DFT results

DFT (r2SCAN) predicts that η-Sn4Au (Ccce, orthorhombic) (under biaxial strain of -0.8% in the (010) plane) has an average volume per atom of 25.3 Å3/atom. As measured, unstrained Sn4Au (Aea2) has a volume of 24.84 Å³/atom (diffraction).
DFT-PBEsol predicts that cubic ZnO2 (under biaxial strain of +1% in the (001) plane) (remark: without LO-TO splitting) has a highest phonon wavenumber at q = 0 (without LO–TO splitting) of 863 cm^-1.
DFT (r2SCAN) predicts that ZnPb4S3Se2 (I4mm, tetragonal) has an average volume per atom of 26.4 Å3/atom.
hybrid DFT (HSE06) gives FeSi-type RuGe (remark: doubtful) a calculated minimum direct band gap of 0.671 eV. When RuGe (P213) is measured, the band gap is 0.15 eV (B20 cubic, ceramic, electrical resistivity).
DFT (r2SCAN) gives Zn5Cd2Te7 (R3m, rhombohedral) a lowest ω_opt(Γ) (< 0 if imaginary) of 20.06 cm^-1, a lattice thermal conductivity at 300 K, averaged over x, y and z of 5.365 W/(m K), a κL (⊥ c, 300 K) of 6.107 W/(m K), a κL along the c axis at 300 K of 3.879 W/(m K) and a Tr(κL)/3 at 300 K with zero isotopic mass variance of 5.509 W/(m K).
hybrid DFT (HSE06) predicts that Sc2AlGaN4 (C2/m) has an average volume per atom of 10.0 Å3/atom.
DFT (r2SCAN) predicts that Ir6MoV (Fm-3m, cubic) has an E_f of -0.42 eV atom⁻¹.
GAM predicts that SiAs (I4mm, tetragonal) (remark: without LO-TO splitting) has a highest phonon wavenumber at q = 0 (without LO–TO splitting) of 358 cm^-1.
DFT-PBEsol gives FeNi7 (Fm-3m) a calculated bandgap energy of 0.00 eV.
LAK predicts that V2TaTiGe2 (P4mm, tetragonal) has an average volume per atom of 15.6 Å3/atom.
DFT-PBEsol predicts that ordered CuIn0.5Ga0.5S2 (I-42m, tetragonal) has a C33 of 106.3 GPa, a C44 of 42.98 GPa, a ν_VRH of 0.330, a vL (polycrystal) of 5.147 km/s, a S-wave velocity of the polycrystalline material of 2.591 km/s and a θD from elastic constants of 321.6 K.
DFT (r2SCAN) predicts that ordered In0.4Ga0.6P0.4As0.6 (Imm2, orthorhombic) (under biaxial strain of +1% in the (001) plane) has a lowest ω_opt(Γ) (< 0 if imaginary) of 52.09 cm^-1.